First-principles data

At the PET-MAD-S 1.6 (machine-learned potential) level, triclinic As1 S2 Sc1 (#1) shows a lowest optical phonon at the zone centre (negative if imaginary) of 69.73 cm⁻¹. At the PBEsol level, orthorhombic B1 Cr1 (#63) (+3.6% shear strain between [100] and [010]) shows a density of states within about 0.2 eV of the Fermi level of 0.665 states/eV per atom, a mean Fermi velocity of 3.427 10⁵ m/s, an energy relative to the unstrained cell of 7.742 meV/atom and a shear stress of 8.463 GPa. At the r²SCAN level, tetragonal Fe1 Ni1 Zr4 (#123) shows a density of states within about 0.2 eV of the Fermi level of 1.022 states/eV per atom, a spin polarisation near the Fermi level of -23.24 % and a largest spin moment on one atom of 1.808 μB. According to vdW-DF2, trigonal Ge1 S3 Se7 Zr4 (#156) has an energy of formation of -1.2 eV per atom. According to HSE06, orthorhombic In2 K1 Pb1 Rb1 Sn1 (#44) has a volume of 36 Å³ per atom. According to MACE-MPA-0 (machine-learned potential), trigonal Cd5 S4 Te1 (#156) has a volume of 28 Å³ per atom. According to LDA, cubic Ba2 Cd1 Zn1 (#225) has a density of states within about 0.2 eV of the Fermi level of 0.765 states/eV per atom and a mean Fermi velocity of 4.928 10⁵ m/s. At the HSE06 level, tetragonal Au2 Cd1 Cu1 Sc2 (#139) shows a calculated band gap of 0.0 eV. According to TM, tetragonal Ba2 O4 Si1 (#139) has a volume of 14 Å³ per atom. Measurements on Ba2 O4 Si1 (Pnma) find a volume of 15.84 Å³/atom (diffraction). At the PBEsol level, orthorhombic Ag1 Au1 Ca2 Co2 Ge4 (#21) (remark: not the ground state) shows an energy of formation of -0.3 eV per atom. At the PBEsol level, tetragonal Ba1 Eu4 Sc1 (#123) shows a density of 5.811 g/cm³, a mean distance to the nearest neighbour of 3.562 Å, a lattice constant a of 3.941 Å, a lattice constant c of 14.54 Å and a mean distance from the Sc site to its 12 nearest neighbours of 3.559 Å. According to MACE-MPA-0 (machine-learned potential), cubic Ni1 Pd7 (#225) has a shear modulus (Hill average) of 54.23 GPa, a Young's modulus (Hill average) of 145.2 GPa, an elastic constant C11 of 188.0 GPa, an elastic constant C12 of 131.7 GPa, an elastic constant C44 of 83.95 GPa and a Poisson's ratio (Hill average) of 0.339.